When TaS2 (Fmm2) is measured, the volume is 35.06 Å³/atom (diffraction). Within rev-vdW-DF2, tantalum disulfide (#160) is found to have a volume of 19 Å^3/atom.

Ba4Mo6O19 (#197) was studied in DFT-r2SCAN, where its magnetic moment per atom equals 0.0 Bohr magnetons per atom.

Within PBE0, Lu6HfO11 (#36) is found to have a total (electronic + ionic) dielectric constant of 11.

Within DFT-r2SCAN, Ti4SiC3 (P63/mmc) is found to have a calculated band gap of 0.0 eV.

Au10Ga2Al33N35 (#156) (wavelength: 555, thickness: 200) was studied in DFT-r2SCAN, where its lowest of the three principal plasma energies equals 0.00 eV, its ratio of the two largest principal plasma energies (smaller/larger) equals 1, its optical reflectance for 555 nm light equals 8 %, its negative of the ratio of the real to the imaginary part of the permittivity at 555 nm equals 0.00, its CIE L* equals 36 and its a* equals 3.

Within strained cells' levels (r²SCAN, without spin-orbit coupling), Tl2GeTe3 (P21/c) (temperature: 600, bands: hse06, carriers: holes, doping: 19) is found to have a hole deformation potential Ξh of 1.7 eV.

In2BiTe (#123) was studied in r²SCAN+rVV10, where its modulus of rigidity (G) equals 25 GPa and its Young modulus equals 64 GPa.

Sc2O (#141) was studied in DFT-r2SCAN, where its crystallographic density Dx equals 3.78 g cm⁻³, its formation energy with respect to competing phases equals 0 meV per atom, its cohesive energy equals 5.77 eV per atom and its DOS at EF equals 0.50 per eV per atom.

Within DFT-r2SCAN, Sc3Rh4Al (#123) is found to have a ΔEf of -1.1 eV per atom.

NaY2Hf4C2N5 (#166) was studied in DFT-r2SCAN, where its volume equals 13 Å^3/atom.

the Sn2SbO6 (110) surface (#136) was studied in r²SCAN+rVV10, where its surface formation energy equals 0.8 J m⁻².

In experiments on Ga2S3 (monoclinic, Cc), the density is 3.7 g/cm³ (298 K). Within rev-vdW-DF2, Ga2S3 (R-3m) is found to have a crystallographic density Dx of 4.11 g cm⁻³ and a formation energy with respect to competing phases of 121 meV per atom.

KTaWSi4N8 (#25) was studied in DFT-r2SCAN, where its ΔEf equals -1.2 eV per atom.

CsAgIn2Te4 (#15) (temperature: 300) was studied in DFT-r2SCAN, where its LTC in the direction of easiest heat flow at 300 K from the phonon Boltzmann equation at the r2SCAN level equals 0.40 W/m-K, its mean κ_lat at 300 K with no phonon–isotope scattering (r2SCAN phonon BTE) equals 0.32 W/m-K, its 4-phonon to total scattering rate ratio for heat-carrying modes (phonon BTE, r2SCAN, 300 K) equals 21.0 %, its phonon MFP at 50% of cumulative κL at 300 K from the Boltzmann transport equation with r2SCAN equals 19.2 nm, its r2SCAN phonon thermal conductivity in the a direction at 300 K from Boltzmann transport theory equals 0.40 W/m-K and its b-axis lattice thermal conductivity at 300 K from the Boltzmann transport equation with r2SCAN equals 0.35 W/m-K.

Within r²SCAN+D4, HfSi2As2S2 (#164) (temperature: 300) is found to have a lattice thermal conductivity along the c axis at 300 K (BTE, r2SCAN) of 0.99 W/m-K.

Within DFT-r2SCAN, Co5CdIn10 (#10) is found to have a modulus of rigidity (G) of 45 GPa and a Young modulus of 116 GPa.

Ba2Ge3O8 (P-3) was studied in DFT-r2SCAN, where its B0 equals 86 GPa.

Within DFT-r2SCAN, the Tb2InGe2 (100) surface (#127) (same orientation, cut at a different position) is found to have a surface formation energy of 0.9 J m⁻².

Within Boltzmann equation in r²SCAN+rVV10, MgHg3Te4 (P-43m) (temperature: 300) is found to have a r2SCAN Boltzmann-equation mean phonon linewidth relative to frequency at 300 K of 10.22 %.

calcium metaborate (#173) was studied in DFT-HSE06, where its calculated band gap equals 7.8 eV.

The (010) surface of CaMg2Rh (Pnma) was studied in DFT-r2SCAN, where its surface formation energy equals 0.9 J m⁻².

PbThMo10Re2Se4S12 (P-1) was studied in DFT-r2SCAN, where its ΔEf equals -0.9 eV per atom.

Within DFT-HSE06, SrLaO2(O2) (#8) is found to have a maximum phonon frequency ω_max at Γ (HSE06, no NAC) of 1276 1/cm, a HSE06 differential Raman cross section per unit volume of the most intense peak above 50 cm⁻¹ of 256.3 10⁻⁹ per cm and steradian, a HSE06-calculated total Raman efficiency S_tot for shifts above 50 cm⁻¹ without LO lines of 919.3 10⁻⁹ per cm and steradian, an area of the dominant Raman line normalised to that of the whole spectrum, from the HSE06 hybrid functional of 28 % and a dominant Raman peak frequency from the HSE06 hybrid functional of 1276 1/cm.

Within DFT-r2SCAN, ScMn2Ge2 (#139) is found to have a volume of 17 Å^3/atom.

ordered HgAs1.5P0.5 (#4) was studied in perturbation theory (r²SCAN), where its ion-clamped dielectric constant passed to AMSET equals 14.1.

Within DFT-r2SCAN, ZnPtO3 (R3c) is found to have a ΔEf of -1.0 eV per atom.

Within DFT-r2SCAN, Y3AsN4 (R3m) is found to have a modulus of rigidity (G) of 84 GPa and a Young modulus of 209 GPa.

Within DFT-r2SCAN, Sr3La2Al2O7(O2)2 (C2/c) is found to have a B0 of 134 GPa.

Within r²SCANh, KNbO2 (#194) is found to have a ΔEf of -2.3 eV per atom.

BaNd2MnO5 (#140) was studied in r²SCAN+U, where its ΔEf equals -3.1 eV per atom.

Within r²SCAN+rVV10, at 300 K with vibrations, RbNa2Bi (#225) is found to have a vibrationally corrected r²SCAN volume at 300 K of 32.51 Å^3/atom.

Cu2WTe4 (I-42m) (temperature: 300) was studied in Boltzmann equation in r²SCAN+rVV10, where its BTE-calculated mean phonon thermal conductivity κph at 300 K using the r²SCAN functional equals 3.51 W/m-K, its minimum over directions of the lattice thermal conductivity (LTC) at 300 K using r²SCAN with a dispersion correction equals 1.34 W/m-K, its κph anisotropy ratio (max/min, 300 K, r2SCAN-BTE) equals 3.43, its mean phonon Γ/ω (r2SCAN+vdW, 300 K) equals 0.9 % and its fraction of the phonon thermal conductivity carried by interband tunneling at 300 K (r2SCAN BTE) equals 1.24 %.